Simulation summary

Experimentally, unstrained SnSe2 (CdI2 type, P-3m1) has a smallest direct gap of 1.62 eV (single crystal, 300 K, forbidden direct transitions, optical absorption edge). GW (G₀W₀@PBE) gives 1T-SnSe2 [P-3m1] (+1.8% shear strain between [1-100] and [0001]) a theoretical minimum direct energy gap of 1.711 eV.
DFT (PBE) predicts that Ti2NbBa3O9 [P4/mmm] has a theoretical band gap of 0.0 eV.
DFT (PBEsol) gives YbCa [Pmmn] a unit-cell edge length a of 3.792 Å, a cell length b of 5.404 Å, a cell length c of 15.19 Å, a theoretical density of 4.548 g/cm³, a mean NN distance of 3.772 Å and a smallest first-neighbour distance of calcium of 3.782 Å.
AM05 gives rock-salt VO [Fm-3m] (+1.5% biaxial strain in the (110) plane) a mean density of states in a window of roughly ±0.4 eV centred on EF of 0.749 states/eV per atom and a maximum local spin moment of 1.656 μ_B.
DFT (PBEsol) predicts that Cu3CsS2 [C2/m] has a wavenumber of the lowest-lying optical phonon at the Brillouin zone centre (negative if imaginary) of 29.44 cm-1.
hybrid DFT (HSE06) predicts that normal spinel SnMg2O4 has a theoretical minimum direct energy gap of 3.534 eV.
PET-OMat-S (machine-learned potential) gives Sn4Cu3Ag7Pd2 [Pm] a Hill-averaged shear modulus GH of 20.58 GPa, an isotropic Young's modulus in the Voigt–Reuss–Hill (VRH) scheme of 57.15 GPa, a Poisson's ratio νH in the Hill approximation of 0.388, a longitudinal wave velocity of the polycrystalline aggregate of 3.434 km/s, a transverse wave speed cT in a polycrystalline solid of 1.467 km/s and an elastic-constant Debye temperature TD of 189.3 K.
As measured, FeNi (P4/mmm) at ambient pressure has a volume of 11.49 Å³/atom (diffraction). DFT (PBE) predicts that FeNi [Pm-3m] (pressure: 7.5 GPa) has a V/N of 11 Å^3/atom.
SevenNet-0 (machine-learned potential) predicts that Sn3ZrBa4O12 [Im-3m] has a bulk modulus of 142 GPa.
PET-OMAD-S (machine-learned potential) gives defect chalcopyrite CdAl2Te4 [I-4] a V/N of 32 Å^3/atom.
DFT-LDA gives IrHf2ZrSi4 [Pm] a mean density of states in a window of roughly ±0.2 eV centred on EF of 0.379 states/eV per atom.
DFT-LDA gives PtPdSi2 [Pmn21] (-2% uniaxial strain along [100]) a mean density of states in a window of roughly ±0.2 eV centred on EF of 0.233 states/eV per atom, an energy difference ΔE with respect to the unstrained lattice of 2.476 meV atom⁻¹ and a uniaxial stress σ (positive in tension) of -2.711 GPa.
When unstrained Nb3B4 (Immm) is measured, the volume is 10.97 Å³/atom (diffraction). DFT (PBE) gives Nb3B4 [Immm] (-1% biaxial strain in the (001) plane) a V/N of 10 Å^3/atom.
rev-vdW-DF2 gives PbGeO2 [C2/m] (pressure: 3 GPa) a unit-cell edge length a of 4.837 Å, a cell length b of 4.750 Å, a cell length c of 11.79 Å, a theoretical density of 8.129 g/cm³, a mean NN distance of 2.096 Å and an average Pb-site bond length (5 nearest neighbors) of 2.433 Å.
DFT (PBE) gives TaSbS5 [Pm] (remark: doubtful) a hole effective mass (harmonic mean over directions) of 1.679 m0.
DFT-LDA gives SnMgO2 [P4mm] a V/N of 17 Å^3/atom.
DFT (PBE) predicts that CdCo3N [Pm-3m] has a mean density of states in a window of roughly ±0.2 eV centred on EF of 0.890 states/eV per atom, a spin polarization P close to the Fermi level of -53.86 %, a maximum local spin moment of 1.088 μ_B, a direction-averaged Drude plasma frequency of 3.472 eV and a directionally averaged resistivity–mean free path product of 11.36 10⁻¹⁶ Ω m².
vdW-DF2 gives Nb3RuO8 [R-3] (remark: doubtful: the average over energy may be far from the value at the Fermi level itself, and can even change the other way) a mean density of states in a window of roughly ±0.4 eV centred on EF of 0.661 states/eV per atom.
DFT (PBEsol) gives MnOTe [Imm2] (-1% (001) biaxial strain) a theoretical band gap of 0.0 eV.
optB88-vdW predicts that NbInS4 [P-6m2] ([11-20] axis strained uniaxially by +1%) has a theoretical band gap of 0.0 eV.
PET-OMat-S (machine-learned potential) gives Pt3IrSi4 [Pm] a V/N of 15 Å^3/atom.
AM05 gives MgZn4O5 [I-4m2] a V/N of 12 Å^3/atom.
rVV10 gives CdCu2SiO4 [P4mm] a mean density of states in a window of roughly ±0.2 eV centred on EF of 0.503 states/eV per atom.
DFT (r2SCAN) predicts that RuSi2 [Fm-3m] has a DOS at EF of 0.793 states/eV per atom.